formula	space group	case	functional	remark	heat of formation [eV atom⁻¹]	lab value
monoclinic IrPtSi2	P21/m, monoclinic	-	PET-OMat-S (machine-learned potential)	-	-0.7	-
cubic ordered Si0.5Sn0.125Ge0.375	Pm-3m, cubic	-	DFT-r2SCAN	-	0.5	-
monoclinic BeZnGe2As2P2	C2, monoclinic	-	DFT-PBEsol	-	-0.2	-
tetragonal Ga2BiSe4	P4/nnc, tetragonal	-	SevenNet-0+D3(BJ) (machine-learned potential)	-	-0.5	-
CSi5	C2/m	-	PET-OMat-S (machine-learned potential)	-	0.2	-
monoclinic ordered W0.5Mo0.5SeTe	Pm, monoclinic	-	PET-OMat-S+D3(BJ) (machine-learned potential)	-	-0.4	-
hexagonal AlI3O9	P63, hexagonal	-	PBEsol+D3(BJ)	doubtful: it includes the strain energy of another functional's geometry	-0.9	-
monoclinic W2MoCrN4	Cm, monoclinic	-	SevenNet-l3i5 (machine-learned potential)	-	-0.3	-
δ′-niobium(III) nitride	P63/mmc, hexagonal	-	DFT (LDA)	doubtful: it includes the strain energy of another functional's geometry	-1.8	NbN (phase not stated): formation enthalpy = -56.2 kcal/mol, or -1.22 eV/atom (298 K)
orthorhombic ordered PtGe0.5Si0.5	Pmc21, orthorhombic	-	DFT-PBE	-	-0.6	-
rhombohedral ordered FeTe0.75S1.25	R3, rhombohedral	-	DFT-PBEsol	doubtful: it includes the strain energy of another functional's geometry	-0.4	-
monoclinic ordered Hf0.5Zr0.5O2	P21/m, monoclinic	-	DFT-PBE	doubtful: it includes the strain energy of another functional's geometry	-3.5	-
monoclinic BaCaLiMgZn2	Pm, monoclinic	-	DFT-PBE	-	-0.1	-
AlInGa2Sb4	Cm	-	MACE-MPA-0 (machine-learned potential)	-	-0.2	-
Hf2ZrS2Se4	Cm	-	PBE+D3(BJ)	-	-1.4	-
tetragonal MgSn3O4	I4mm, tetragonal	-	PBEsol+D3	-	-1.6	-
GeSi3C3Sn	P3m1	-	DFT (LDA)	-	0.3	-
monoclinic SnGeSi4O12	C2, monoclinic	-	TPSS	doubtful: it includes the strain energy of another functional's geometry	-2.4	-
CrB-type strontium monosilicide	-	-	DFT-PBEsol	doubtful: it includes the strain energy of another functional's geometry	-0.5	formation enthalpy = -103.4 kJ/mol, or -0.5358 eV/atom (powder, 298 K, Knudsen effusion mass spectrometry and weight loss)
cubic NaBa2ReO6	Fm-3m, cubic	-	WC	-	-2.4	-
rhombohedral ordered AlP0.5As0.5	R3m, rhombohedral	-	PET-OMat-S (machine-learned potential)	-	-0.5	-
rhombohedral ordered AlP0.2As0.6Sb0.2	R3m, rhombohedral	-	DFT-PBE	-	-0.4	-
HfGeTi2O8	I-4m2	-	SevenNet-l3i5 (machine-learned potential)	-	-2.5	-
In3GaSb4	Cm	-	vdW-DF-cx	doubtful: it includes the strain energy of another functional's geometry	-0.1	-
monoclinic ordered Hf0.5Zr0.5SSe	Cm, monoclinic	freestanding sheet, 1 layer thick	LAK	doubtful: it includes the strain energy of another functional's geometry	-1.6	-
orthorhombic ordered Zr0.5Ti0.5Si2	Pmmn, orthorhombic	-	DFT (LDA)	-	-0.7	-
ilmenite zinc tin trioxide	-	-	SevenNet-0 (machine-learned potential)	-	-1.6	-
tetragonal Mg2Ag	I4/mmm, tetragonal	-	DFT-PBEsol	-	-0.2	-
triclinic Al2PO5	P-1, triclinic	-	DFT-PBE	doubtful: it includes the strain energy of another functional's geometry	-2.4	-
monoclinic ordered Ge0.75Si1.25C	Pm, monoclinic	-	DFT-r2SCAN	-	0.6	-
ordered Mg0.5Cd0.5I1.25Cl0.75	-	freestanding sheet	DFT-PBEsol	-	-1.2	-
hexagonal La3CuGeSe7	P63, hexagonal	-	DFT-PBEsol	-	-1.4	-